First-principles data

With r2SCAN, we obtain for Pb3SnSeTe3 [No. 123] (biaxial ε∥ = +3%, (001) plane) a unit cell dimension a of 4.669 Å, a length of lattice vector c of 12.79 Å, a density of 7.156 g cm⁻³, an average nearest-neighbour interatomic distance of 3.168 Å, a minimum first-shell distance around Te of 3.177 Å and a d_max from Te to its first coordination shell of 3.304 Å. Calculations on Zn3Ga2Se6 [No. 146] (uniaxial strain ∥ [0001]: +2%) with r2SCAN yield a unit cell dimension a of 6.840 Å, a length of lattice vector c of 19.75 Å, a density of 5.040 g cm⁻³, an average nearest-neighbour interatomic distance of 2.414 Å, a minimum first-shell distance around Se of 2.373 Å and a d_max from Se to its first coordination shell of 2.520 Å. With r2SCAN, we obtain for NiCu5 [No. 10] a unit cell dimension a of 4.332 Å, a b lattice parameter of 2.527 Å, a length of lattice vector c of 6.154 Å, a density of 9.281 g cm⁻³, an average nearest-neighbour interatomic distance of 2.496 Å and a β (conventional cell) of 90.70 degrees. With r2SCAN, we obtain for In4GaAs5 [No. 44] (uniaxial strain ∥ [100]: -2%) a unit cell dimension a of 4.170 Å, a b lattice parameter of 21.30 Å, a length of lattice vector c of 6.079 Å, a density of 5.556 g cm⁻³, an average nearest-neighbour interatomic distance of 2.560 Å and a minimum first-shell distance around As of 2.462 Å. Calculations on B2 NiAl [Pm-3m] with r2SCAN yield a unit cell dimension a of 2.863 Å, a density of 6.063 g cm⁻³, an average nearest-neighbour interatomic distance of 2.479 Å, a minimum first-shell distance around Ni of 2.479 Å and a d_max from Ni to its first coordination shell of 2.479 Å. Experiment gives it a = 2.88 Å and a density of 5.9 g/cm³ (B2, approximate). With HSE06, we obtain for Mg2CdHg4S7 [No. 160] (biaxial ε∥ = +1.5%, (0001) plane) a unit cell dimension a of 4.201 Å, a length of lattice vector c of 69.74 Å, a density of 5.552 g cm⁻³, an average nearest-neighbour interatomic distance of 2.526 Å, a minimum first-shell distance around Cd of 2.558 Å and a d_max from Cd to its first coordination shell of 2.562 Å. Calculations on HfTiPd2W2 [No. 44] (uniaxial strain ∥ [010]: +2.25%) with r2SCAN yield a unit cell dimension a of 5.035 Å, a b lattice parameter of 5.322 Å, a length of lattice vector c of 7.701 Å, a density of 12.98 g cm⁻³, an average nearest-neighbour interatomic distance of 2.699 Å and a minimum first-shell distance around Hf of 3.024 Å. With r2SCAN, we obtain for LaZn2GaAl [No. 44] a unit cell dimension a of 4.252 Å, a b lattice parameter of 4.263 Å, a length of lattice vector c of 10.83 Å, a density of 6.199 g cm⁻³ and an average nearest-neighbour interatomic distance of 2.667 Å.